Q: What does r2SCAN+U give for Co2V2O7 (space group P21/c)?
A: The hull distance is 0.0 meV/atom and the density ρ is 4.28 g cm⁻³.

Q: What does r²SCAN give for the Ti-Co-Ni-In compound TiCoNiIn (space group F-43m, cubic)?
A: The B0 is 157 GPa.

Task: estimate the r2SCAN+rVV10 result for thallium erbium bismuth sulfide (Tl3ErBi2S6) (space group C2/m, monoclinic).
Answer: effective mass mn* for electrons 10° away from [10−1] 0.23 m0, effective mass mn* for electrons 16° away from [101] 0.33 m0 and electron effective mass along the b axis 0.34 m0

Q: What does r2SCAN+U+rVV10 give for FeSn2(BO3)2 (space group C2/m, monoclinic)?
A: The avg. Bader charge (Fe) is 1.53 e, the avg. Bader charge (Sn) is 1.41 e, the avg. Bader charge (B) is 2.39 e and the avg. Bader charge (O) is -1.52 e.

Task: estimate the r2SCAN+rVV10 result for Hg2TaV2S6 (space group P-1).
Answer: net spin moment 0.3 μB/atom

Task: estimate the r²SCAN result for lanthanum yttrium ruthenium silicide (LaYRu2Si2) (space group P4mm, tetragonal).
Answer: reflectance at a wavelength of 450 nm 43 %, reflectance at a wavelength of 550 nm 47 %, reflectance at a wavelength of 633 nm 46 % and reflectance at a wavelength of 650 nm 47 %

Q: What does r²SCAN give for manganese sulfide (Mn3S4) (space group Fd-3m, cubic)?
A: The avg. Bader vol. (Mn) is 11.4 Å3 and the avg. Bader vol. (S) is 24.6 Å3.

Task: estimate the r²SCAN result for the Mg-Zn compound Mg5Zn2 (space group C2/c, monoclinic).
Answer: dNN(Mg–Zn) 2.73 angstrom

Task: estimate the r2SCAN+U+rVV10 result for Ti3SeCl7 (space group P3).
Answer: hull distance 10 meV/atom and density ρ 3.00 g cm⁻³

Experiment gives SiC (3C, F-43m) an electronic permittivity of 6.52 (300 K). Experiment gives SiC (75-layer polytype, R3m) a size of the birefringence of 0.0409 (doped, at 584 nm, interference fringes in a prism). Experiment gives SiC (hexagonal, P63mc) a refractive index of 2.63 (300 K).
Q: What does r2SCAN shifted to the HSE06 gap give for 75R-carborundum (space group R3m, rhombohedral)?
A: The long-wavelength index of refraction is 2.50, the optical permittivity ε_opt is 6.24, the RI at 589 nm is 2.57, the long-wavelength Δn is 0.038, the refractive-index anisotropy at 589 nm is 0.045 and the Abbe number Vd is 31.

Q: What does r2SCAN+rVV10 give for Cs2PdBr4Cl2 (space group I4/mmm, tetragonal)?
A: The splitting of the top two valence bands is 0.34 eV.

Q: What does r²SCAN give for the Sr-Mg-Ir compound SrMg5Ir2 (space group Immm, orthorhombic)?
A: The reflectance at a wavelength of 450 nm is 49 %, the reflectance at a wavelength of 550 nm is 59 %, the reflectance at a wavelength of 633 nm is 60 % and the reflectance at a wavelength of 650 nm is 61 %.

Q: What does HSE06 give for BiZn2SbO6 (space group R3, rhombohedral)?
A: The computed bandgap energy is 3.5 eV.

Q: What does r²SCAN give for cadmium indium chromium sulfide (Cd3InCr8S16) (space group R3m, rhombohedral)?
A: The Vzz at the In nucleus is 0.45 ×10²¹ V/m², the electric field gradient asymmetry η at the indium nucleus is 0.00, the abs(CQ) for In is 8.31 MHz and the frequency of the uppermost In NQR line is 1.39 MHz.

Q: What does r2SCAN+U give for cesium potassium vanadium fluoride (Cs2KV3F12) (space group P-1, triclinic)?
A: The bulk modulus divided by modulus of rigidity is 1.75, the longitudinal elastic wave velocity (vl) is 3.89 km s⁻¹, the transverse acoustic velocity is 2.21 km s⁻¹, the Debye-averaged speed of sound is 2.46 km s⁻¹, the Debye temp. is 286 K and the κph,min is 0.70 W/mK.

Task: estimate the r²SCAN result for the Sr-La-Sn compound SrLa2Sn2 (space group P4/mbm, tetragonal).
Answer: per-atom electron population of the occupied Sn(5p) states 3.2 and occupied Sn 5p band centre relative to EF -1.80 eV

In the lab, CsUVO6 (P21/c) shows a density of 5.51 g/cm³ (margaritasite).
Q: What does r²SCAN give for cesium uranium vanadium oxide (CsUVO6) (space group P21/c, monoclinic)?
A: The modulus of elasticity in shear is 21.3 GPa, the Young's modulus E is 54.2 GPa, the negative ratio of transverse to axial strain is 0.27, the density ρ is 5.42 g cm⁻³, the hydrostatic bulk modulus is 31.9 GPa and the elastic anisotropy (universal index) is 2.2.

Q: What does r2SCAN+rVV10 give for C22H18CdN8O8 (space group P-1, triclinic)?
A: The elastic modulus c24 is 1.3 GPa, the elastic modulus c25 is -0.2 GPa, the elastic modulus c26 is 0.9 GPa, the elastic modulus c34 is 0.1 GPa, the elastic modulus c35 is 19.9 GPa and the elastic modulus c36 is -1.8 GPa.

Q: What does r²SCAN give for the Sc-Zn-Ga compound Sc2ZnGa2 (space group P4/mbm, tetragonal)?
A: The ΔHf is -0.6 eV/atom.

Q: What does r²SCAN give for the Zr-Ti-Pt compound Zr2TiPt (space group P4/mmm, tetragonal)?
A: The abs(CQ) for Ti is 23.9 MHz and the frequency of the uppermost Ti NQR line is 5.13 MHz.

Q: What does r²SCAN give for strontium silver tin germanide (Sr2Ag4Sn3Ge) (space group P-4m2, tetragonal)?
A: The reflectance at a wavelength of 450 nm is 37 %, the reflectance at a wavelength of 550 nm is 45 %, the reflectance at a wavelength of 633 nm is 65 % and the reflectance at a wavelength of 650 nm is 67 %.

Q: What does r2SCAN+U give for ferrous selenate (FeSeO4) (space group Pmn21, orthorhombic)?
A: The elastic modulus c44 is 46.5 GPa, the elastic modulus c55 is 29.0 GPa and the elastic modulus c66 is 31.1 GPa.

Task: estimate the r2SCAN+rVV10 result for CaAu2Cl8 (space group C2/c).
Answer: dNN(Au–Cl) 2.28 angstrom and dNN(Ca–Cl) 2.72 angstrom

Q: What does r²SCAN give for NaCaZnScSi4O12 (space group C2)?
A: The avg. Bader vol. (Na) is 8.2 Å3, the avg. Bader vol. (Ca) is 11.7 Å3, the avg. Bader vol. (Zn) is 8.6 Å3, the avg. Bader vol. (Sc) is 8.2 Å3, the avg. Bader vol. (Si) is 2.8 Å3 and the avg. Bader vol. (O) is 14.7 Å3.